Computed values

MACE-MPA-0 (machine-learned potential) predicts that H6 Na1 Pb1 Rh1 (F$\bar{4}$3m) has a bulk modulus of 41 GPa. HSE06+D3 gives beta-TeO$_2$ (Pbca) a lattice constant a of 5.458 Å, a lattice constant b of 5.593 Å, a lattice constant c of 12.34 Å, a density of 5.629 g/cm³, a mean distance to the nearest neighbour of 1.893 Å and a shortest distance from Te to its first shell of neighbours of 1.889 Å. Measurements on TeO2 (Pbca) find a = 5.464, b = 5.607, c = 12.035 Å (diffraction, on the paper's own axes) and a density of 5.9 g/cm³ (orthorhombic, 298 K). HSE06 predicts that Cu3 Mg2 Si4 Sr2 Zn1 (Cm) has a computed band gap of 0.0 eV. r2SCAN predicts that Ga1 Li1 Yb1 (P$\bar{6}$m2) has an energy of formation of -0.3 eV per atom. r2SCAN gives Ba3 Br2 Si1 (Immm) (fixed Ba$_3$SiCl$_2$ cell) a mean distance to the nearest neighbour of 3.245 Å and a mean distance from the Br site to its 6 nearest neighbours of 3.358 Å. CAM-B3LYP gives Na2NiO3 (C2/m) a computed band gap of 5.5 eV. HSE06+BSE gives akimotoite (MgSiO$_3$) a refractive index at 589 nm with excitons of 1.790. Experiment gives MgSiO3 (enstatite) a refractive index of 1.66 (at 589 nm, single listed value). HSE06 gives Mn1 Ti4 (I4/m) (remark: without LO-TO splitting) a top optical phonon of 316 cm⁻¹. r2SCAN-L gives Co1 Ge3 La1 (I4mm) ((001) plane strained biaxially by -2%) a density of states within about 0.2 eV of the Fermi level of 0.348 states/eV per atom. PBEsol gives C1 Cd1 N2 (R$\bar{3}$m) ([11$\bar{2}$0], [0001] shear strain component = +2.4%) an energy relative to the unstrained cell of 0.279 meV/atom and a shear stress of 0.289 GPa. r2SCAN predicts that Pb3 S4 Zn1 (Pmm2) has a volume of 26 Å³ per atom. HSE06+D3 predicts that C4H10N2O4 (P212121) (-1.5% biaxial strain in the (001) plane, other dimensions held) has a mean electron mass of 2.97 electron masses. TM gives Mo1 Pd3 (R$\bar{3}$m) a volume of 15 Å³ per atom. LDA predicts that NiAu2Sn4 (R-3m) (remark: doubtful: it includes the strain energy of another functional's geometry) has an energy of formation of -0.1 eV per atom. AM05 gives La3 Mg1 Ru1 (Pm$\bar{3}$m) ((001)-plane biaxial strain: +1%, cell clamped out of plane) a density of states within about 0.2 eV of the Fermi level of 0.930 states/eV per atom, an energy relative to the unstrained cell of 2.436 meV/atom and a mean in-plane stress, positive in tension of 1.057 GPa. r2SCAN gives YMnIn (C2/m) an energy of formation of -0.1 eV per atom. r2SCAN+rVV10 predicts that ZrWS3Se (Pm) (+1.5% uniaxial strain along [001]) has a longest distance from W to its first shell of neighbours of 2.564 Å and a mean transverse strain of -0.295 %. DD-r2SCANH predicts that C6H4F4Br2N2 (P-1) has a computed band gap of 7.1 eV. rev-vdW-DF2 gives C$_{10}$H$_{10}$Cl$_2$CdN$_6$O$_2$ (P$\bar{1}$) (at a pressure of 1 GPa) a computed band gap of 2.3 eV. HSE06 gives Co1 Fe1 Pd6 (P4/mmm) (at a pressure of 2.5 GPa) a computed band gap of 0.0 eV. PBEsol gives As2 In3 P1 (P$\bar{3}$m1) (remark: without LO-TO splitting) a top optical phonon of 208 cm⁻¹. LDA (VWN) predicts that BaVO3 (Pm-3m) has a density of states within about 0.2 eV of the Fermi level of 0.355 states/eV per atom, a spin polarisation near the Fermi level of 8.31 % and a largest spin moment on one atom of 0.187 μB. r2SCAN gives C1 Co1 Fe1 (P2/m) (90° spin spiral) a density of states within about 0.4 eV of the Fermi level of 0.760 states/eV per atom and a largest spin moment on one atom of 2.204 μB. r2SCAN+D3(BJ) gives O3 S1 (P$\bar{4}$2$_1$c) (at a pressure of 4 GPa) a change in volume of -12.32 %. PET-OMat-S (machine-learned potential) predicts that Cu2HgSnS4 (I-42m) has an energy of formation of -0.3 eV per atom. SevenNet-l3i5 (machine-learned potential) predicts that As3 Cd2 Cs1 Mg2 (Pmmm) has a volume of 28 Å³ per atom. PET-OMat-S+D3(BJ) (machine-learned potential) gives C$_{50}$H$_{60}$N$_4$S$_2$ (P$\bar{1}$) (at a pressure of 2 GPa) a lowest optical phonon at the zone centre (negative if imaginary) of -30.71 cm⁻¹. r2SCAN+rVV10 predicts that H8 N2 S2 Sn4 (C2/c) has a hole mass (harmonic mean over directions) of 2.446 m_e. PBEsol predicts that ordered Hf$_{0.5}$Ti$_{0.5}$SiO$_4$ (I$\bar{4}$m2) (fixed HfSnSi$_2$O$_8$ cell) has a lowest optical phonon at the zone centre (negative if imaginary) of 161.9 cm⁻¹, a mean electronic relative permittivity of 4.974, a long-wavelength refractive index (mean over directions) of 2.230 and a birefringence (extraordinary less ordinary index) of 0.060. BEEF-vdW predicts that Cd2 Pb1 S1 Se2 (Imm2) has an energy of formation of -0.5 eV per atom. PBEsol gives Ge1 Mg1 N2 (R$\bar{3}$m) a bulk modulus of 198 GPa. r2SCAN gives Mn2 O3 (R$\bar{3}$) ((0001) plane strained biaxially by -1%) a largest spin moment on one atom of 4.691 μB. In the lab, unstrained Mn2 O3 (Pbca) shows an ordered moment of 3.1 μB (for Mn, 2 K, neutron powder diffraction).